DFT results

At the r²SCAN+rVV10 level, trigonal Ra2RuH6 [No. 164] shows a cell volume per atom of 14 Å³ per atom. At the r²SCAN+U level, orthorhombic copper dichromate [No. 63] shows a cell volume per atom of 16 Å³ per atom. According to DFT-r2SCAN, orthorhombic LuZrPd2 [No. 59] has a cell volume per atom of 20 Å³ per atom. At the DFT-r2SCAN level, Hf4N5 [I4/m] shows a cell volume per atom of 13 Å³ per atom. At the DFT-r2SCAN level, MgRhCu4 [Cmmm] shows a cell volume per atom of 13 Å³ per atom. According to r²SCAN+rVV10, monoclinic LaAu3O6 [No. 12] has a cell volume per atom of 15 Å³ per atom. According to r²SCAN+D4, hexagonal Mo3S6I2 [No. 189] has a cell volume per atom of 28 Å³ per atom. According to r²SCAN+rVV10, tetragonal LiTlZn2S4 [No. 82] has a cell volume per atom of 21 Å³ per atom. At the r²SCAN+rVV10 level, orthorhombic CaHfO3 [Pnma] shows a cell volume per atom of 13 Å³ per atom. At the DFT-HSE06 level, roquesite (copper indium sulfide) shows a cell volume per atom of 22 Å³ per atom. Experiment gives it a volume of 21.22 Å³/atom (diffraction). At the r²SCAN+rVV10 level, TiRhAs [Pnma] shows a cell volume per atom of 15 Å³ per atom. Experiment gives it a volume of 14.88 Å³/atom (diffraction). At the HSE06+D3 level, ScOCl [P4/nmm] shows a cell volume per atom of 15 Å³ per atom. According to DFT-r2SCAN, K2Na3La3O7 [P3m1] has a cell volume per atom of 18 Å³ per atom. According to r²SCAN+rVV10, trigonal CsCuAu2S2 [No. 162] has a cell volume per atom of 27 Å³ per atom. At the DFT-r2SCAN level, cubic FeBe4Al [No. 216] shows a cell volume per atom of 9 Å³ per atom. At the DFT-r2SCAN level, trigonal HfIr2Pt [No. 164] shows a cell volume per atom of 15 Å³ per atom. According to DFT-PBE, CsCl-type IrAl has a cell volume per atom of 14 Å³ per atom. At the DFT-r2SCAN level, tetragonal RhSn2 [No. 140] shows a cell volume per atom of 20 Å³ per atom. In experiments on it, the volume is 19.25 Å³/atom (diffraction). According to r²SCAN+U, Rb3FeO4 [Fmm2] has a cell volume per atom of 20 Å³ per atom. At the r²SCAN+rVV10 level, orthorhombic TlHgAsS3 [No. 64] shows a cell volume per atom of 25 Å³ per atom. Experimentally, it has a volume of 25.02 Å³/atom (diffraction). According to DFT-r2SCAN, orthorhombic LuY2Pt [No. 62] has a cell volume per atom of 27 Å³ per atom. According to DFT-r2SCAN, LiSiON [Pca21] has a cell volume per atom of 10 Å³ per atom. According to r²SCAN+rVV10, rhombohedral NaLaTe2 [No. 166] has a cell volume per atom of 34 Å³ per atom. At the r²SCAN+rVV10 level, Au3InBi [Pm] shows a cell volume per atom of 21 Å³ per atom.